1. In₄Se₃ (Pnnm): r2SCAN, from the elastic constants compressional wave speed in the polycrystal 2.93 km/s, shear-wave speed in the polycrystal 1.68 km/s, ΘD (elastic) 180 K [measured: longitudinal speed of sound = 3.15 km/s (polycrystal, ultrasonic measurement), transverse speed of sound = 1.81 km/s (polycrystal, ultrasonic measurement), Debye temperature = 198 K (from elastic constants, ultrasonic pulse-echo)]
2. CoPd (Cmcm): DFT (r2SCAN) magnetization M 1.2 μB/atom [measured: CoPd (phase not stated): saturation moment per atom = 1.16 μB]
3. Na₃SbS₃ (P2₁3), (110) surface plane: r2SCAN+rVV10 (remark: perhaps lowered by a distortion) surface energy per unit area 0.4 J/m²
4. spinel Sc₂ZnS₄: DFT (r2SCAN) shear modulus μ 37 GPa, elastic modulus 97 GPa